ordered Ga0.5Al0.5As0.5Sb0.5 (I212121) | LDA | polycrystalline longitudinal sound velocity: 4.860 km s⁻¹ | vt (polycrystal): 2.797 km s⁻¹ | Debye temperature ΘD from the average sound velocity: 316.1 K
Ca1 I6 Pb2 (P3m1), -0.75% biaxial strain in the (0001) plane | r2SCAN+D3(BJ) | harmonic average of the effective mass of holes over crystal directions: 0.963 mₑ
ZrCo6Ge3Si3 (P-6m2), at 1.5 GPa | r²SCAN | DOS within ~0.4 eV of EF: 0.554 states/eV per atom
Co3 Mn2 Pd3 (P-4m2), on the lattice of Mn2Co3Ni3 | revTPSS | DOS within ~0.2 eV of EF: 1.032 states/eV per atom | spin polarisation of the electronic states near the Fermi level: 14.68 % | maximum atom-resolved spin moment: 3.265 μ_B
open-framework Si (Si24) (Cmcm) | r²SCAN | atomic volume: 21.6 A^3/atom [observed: Si (Fd-3m): volume = 20.02 Å³/atom (diffraction)]
diamond (C) | vdW-DF-cx | atomic volume: 5.7 A^3/atom [observed: volume = 5.67 Å³/atom (293 K, diffraction)]
Ge2 Pt6 Si1 (P-62m), +1% uniaxial strain along [1-100] | r²SCAN | DOS within ~0.2 eV of EF: 0.192 states/eV per atom
CrNbN2 (R-3m) | LDA | atomic volume: 9.2 A^3/atom
N8 Si1 Ti5 (F-43m), +1% biaxial strain in the (001) plane | r²SCAN | effective mass of electrons: 0.32 mₑ
C15 HfW2 (Fd-3m) | GGA-PBE | atomic volume: 18.2 A^3/atom [observed: volume = 18.16 Å³/atom (diffraction)]
CdI2-type SnSe2 | HSE06 | theoretical lowest direct band-gap energy E_dir: 1.523 eV [observed: smallest direct gap = 1.62 eV (CdI2 type, single crystal, 300 K, forbidden direct transitions, optical absorption edge)]
Sn3Ge3N8 (Pm) | PET-OMat-S+D3(BJ) (machine-learned potential) | E_f: 0.02 eV atom⁻¹
As1 Br8 Ta1 (P2/m), on the lattice of SbTaBr8 | PBE+D3(BJ) | avg. NN distance rNN: 2.521 Å | average As-site bond length (6 nearest neighbors): 2.733 Å
Ag2 Au1 Sn1 (P3m1) | LDA | DOS within ~0.2 eV of EF: 0.302 states/eV per atom | average Fermi velocity: 11.13 10⁵ m/s
N1 Zr1 (P63/mmc), -1.5% biaxial strain in the (0001) plane | GGA-PBEsol (remark: doubtful) | average Fermi velocity: 4.841 10⁵ m/s
ordered Cd0.5Hg0.5Se0.5Te0.5 (P3m1), -1.5% uniaxial strain along [0001], other dimensions held | r²SCAN (remark: doubtful: the gap is so narrow that the bands may be crossed or inverted) | theoretical lowest direct band-gap energy E_dir: 0.084 eV
Mo1 N4 Zr3 (Cmmm) | LDA | DOS within ~0.2 eV of EF: 0.318 states/eV per atom
Mo6Cu7 (R-3m), +2% biaxial strain in the (0001) plane | GGA-PBEsol | atomic volume: 13.3 A^3/atom
Sb, sheet | r²SCAN (remark: without LO-TO splitting) | highest optical phonon frequency at Γ: 209 cm⁻¹
Fe3Co4Pt (Cmmm) | MACE-MPA-0 (machine-learned potential) | E_f: -0.04 eV atom⁻¹
ordered ZrGe0.5Si0.5O4 (P3), +0.75% uniaxial strain along [11-20] | HSE06@PBE | theoretical Eg: 6.30 eV
Ti (Fm-3m) | optB86b-vdW | stiffness matrix element C44: 58.06 GPa
Zr4SSe6Te (P3m1), +0.5% biaxial strain in the (0001) plane | PBE+D3(BJ) | atomic volume: 24.7 A^3/atom
NaCl-type CsF | HSE06@PBE | theoretical Eg: 7.39 eV [observed: band gap = 9.9 eV]
Ba2 Nb1 O6 Sc1 (P4/mmm), +3% uniaxial strain along [110] | r²SCAN | E_strained − E_unstrained: 9.528 meV atom⁻¹ | axial stress under uniaxial loading (tensile positive): 7.382 GPa
fcc Fe (Fm-3m) | revPBE (remark: not the ground state) | magnetization M: 1.25 μ_B/atom [observed: Fe (fcc, Fm-3m): saturation moment per atom = 2.5 μB (film, metastable fcc, epitaxial, high-spin, lattice constant 3.65 A)]
Bi2 O6 Ru1 V1 (P4/mmm) | optB88-vdW (remark: doubtful: it includes the strain energy of another functional's geometry) | E_f: -1.56 eV atom⁻¹
As2 Mn1 Sr2 (Cmcm) | GGA-PBE | maximum atom-resolved spin moment: 3.080 μ_B
C3 Cr1 Nb1 Ta1 (Amm2), no spin | RPBE (remark: doubtful: it includes the strain energy of another functional's geometry) | energy difference ΔE relative to the ferromagnetically initialised solution: 313.0 meV per Cr atom
SbInSeTe2, sheet | HSE06 | theoretical Eg: 0.96 eV
Sc3InN4 (C2/m), -1.5% biaxial strain in the (001) plane, other dimensions held | GGA-PBE | harmonic average of the effective mass of holes over crystal directions: 0.617 mₑ | average in-plane stress (σxx + σyy)/2 (tensile > 0): -7.483 GPa
F2 Ta1 Te1 (P4/mmm) | WC | E_f: -1.75 eV atom⁻¹